Computed values

Task: estimate the PBEsol result for monoclinic RbCsGeBr₃I₃ (C2).
Answer: formation enthalpy -1.12 eV per atom

Q: What does vdW-DF-cx give for trigonal CrAuTe₂ (P-3m1)?
A: The formation enthalpy is 0.03 eV per atom.

Task: estimate the PBE result for orthorhombic Pd₂Ru₃Ge₂Si₃ (Cmmm) (remark: doubtful: it includes the strain energy of another functional's geometry).
Answer: formation enthalpy -0.30 eV per atom

Q: What does PBEsol give for orthorhombic SnSi₂O₆ (C222)?
A: The formation enthalpy is -2.30 eV per atom.

Task: estimate the r2SCAN result for CoRh2 (Fm-3m) (remark: doubtful: it includes the strain energy of another functional's geometry).
Answer: formation enthalpy 0.37 eV per atom

Task: estimate the MACE-MPA-0 (machine-learned potential) result for a sheet of HfSSe.
Answer: formation enthalpy -1.27 eV per atom

Q: What does MACE-MPA-0 (machine-learned potential) give for cubic Pb₃La (Pm-3m)?
A: The formation enthalpy is -0.45 eV per atom.
As measured, it has a formation enthalpy of -229.3 kJ/mol (300 K, direct isoperibol calorimetry).

Q: What does PET-OMAD-S (machine-learned potential) give for rhombohedral LiSbS₂ (R-3m)?
A: The formation enthalpy is -0.70 eV per atom.

Task: estimate the PBEsol result for tetragonal HfZrPbBaO₆ (I-4).
Answer: formation enthalpy -3.01 eV per atom

Task: estimate the revTPSS result for SnGeSi2Te8 (P3) (remark: doubtful: it includes the strain energy of another functional's geometry).
Answer: formation enthalpy 0.21 eV per atom

Task: estimate the PET-OMAD-S (machine-learned potential) result for monoclinic AlGa₂BN₄ (Cm).
Answer: formation enthalpy -0.79 eV per atom

Q: What does MS2 give for hexagonal CdTe (cadmium(II) telluride) (P6₃/mmc) (remark: doubtful: it includes the strain energy of another functional's geometry)?
A: The formation enthalpy is -0.23 eV per atom.
When CdTe (F-43m) is measured, the formation enthalpy is -92 kJ/mol, or -0.477 eV/atom (298 K).